Simulation summary

Calculations on a neutral In vacancy defect in Sn₂InCuO₆ (#146) (40-atom cell) with PBE yield a DOS within ~0.4 eV of E_F of 0.352 states/eV per atom.

Calculations on P incorporated on the S sublattice (site 1 of 3) in ordered PtS₀.₇₅Se₁.₂₅ (#156) (1 in 9) with PET-OMat-S (machine-learned potential) (remark: doubtful: it includes the strain energy of another functional's geometry) yield an energy of substitution of 0.3 eV.

Calculations on TiSiO₄ (#65) with PBE yield a mean atomic volume of 9 Å3/atom.

Calculations on AgCuNiSn (Pmm2) with LAK yield a DOS within ~0.4 eV of E_F of 0.407 states/eV per atom.

With LDA (VWN), we obtain for a slab cut parallel to the (111) plane of ZnLi (about 11 Å thick) a DOS within ~0.2 eV of E_F of 0.376 states/eV per atom.

With HSE03, we obtain for a neutral Cu-on-Li antisite defect (site 2 of 2) in WMoCuLi₂O₈ (#1) (26-atom cell) a calculated occupied-unoccupied gap of 0.000 eV, a total spin magnetic moment of the cell of 2 Bohr magnetons and a largest single-site spin moment (m_max) of 0.623 Bohr magnetons.

Calculations on the (001) surface of rock-salt LuBi (Fm-3m) (15.3 Å film) with r2SCAN yield a surface energy of 0.5 J m-2.

With PBEsol, we obtain for BiTlSeTe(11-20) surface (#160) (4.4 Å film) a CBM depth below vacuum of 3.6 eV.

Calculations on In5Ga3Se5S3 (P1) with PBE+D3(BJ) yield a calculated largest energy gap near the Fermi level of 0.631 eV and a calculated occupied-unoccupied gap of 0.631 eV.

Calculations on BiSbSe₂Te (#160) with r2SCAN+D3(BJ) yield a cell parameter a of 4.174 angstrom and a unit-cell parameter c of 29.67 angstrom. Experimentally, BiSbSe2Te (R3m) has a = 4.16, c = 29.41 Å (powder XRD of crushed crystals).

With r2SCAN, we obtain for Ge incorporated on the Sb sublattice in breithauptite (NiSb) (1 in 16) a cell parameter a of 3.911 angstrom, a unit-cell parameter c of 5.102 angstrom, an average bond length at the dopant site (6 nearest neighbors) of 2.531 angstrom and a change in average atomic volume of -1.294 %.

With r2SCAN, we obtain for SnPdAuIn(11-20) surface (#156) (4.2 Å film) a calculated band gap E_g of 0.0 eV.

Calculations on Ba2CaPbGe4O12 (I4/mmm) with r2SCAN (remark: doubtful: it includes the strain energy of another functional's geometry) yield a mixing enthalpy with respect to P4/mmm BaCaGe₂O₆ and P4/mmm BaPbGe₂O₆ of 2.001 meV/atom.

Calculations on a sheet of BP (P-6m2) (1 layer) with HSE06@PBE yield a CBM depth below vacuum of 4.0 eV.

Calculations on ordered Zn₀.₇₅Cd₀.₂₅O (#215) with PBEsol yield a calculated band gap E_g of 0.2 eV. Measurements on Zn0.75Cd0.25O (alloy, P63mc) find a band gap of 2.46 eV (film, near-band-edge luminescence).

With SevenNet-l3i5 (machine-learned potential), we obtain for Zn substituting for Ag in CaAgP (P-62m) (1 in 9) an energy of substitution of -0.3 eV.

With PBEsol, we obtain for SrCdSnH2 (P3m1) (remark: doubtful) a Voigt–Reuss–Hill shear modulus of 28.79 GPa, a polycrystalline Young's modulus (Hill) of 70.16 GPa, a C11 of 101.3 GPa, a C12 of 36.93 GPa, a C13 of 20.17 GPa and a C33 of 48.20 GPa.

Calculations on the (10-10) surface of MgCdSe2 (P63mc) (3.7 Å film) with PBE yield an ionization energy of 5.8 eV.

With PBE, we obtain for CrTi₂Si₆(0 0 1) surface (#21) (12.9 Å film) (remark: doubtful) a surface energy of 1.8 J m-2.

Calculations on a neutral N vacancy in a sheet of AlN (32-atom cell) with PBE yield a workfunction of 2.6 eV.

With PBE, we obtain for Bi₂O₂S(1 0 1) surface (#139) (7.4 Å film) a calculated band gap E_g of 2.1 eV.

Calculations on LuF₃(11-20) surface (#164) (5.8 Å film) with HSE06 yield a calculated band gap E_g of 8.4 eV.

With PET-OMat-S (machine-learned potential), we obtain for Br incorporated on the Te sublattice in InTe (#140) (1 in 16) an energy of substitution of -0.6 eV.

With PBEsol, we obtain for InNiTh(10-10) surface (#189) (18.8 Å film) a workfunction of 3.2 eV.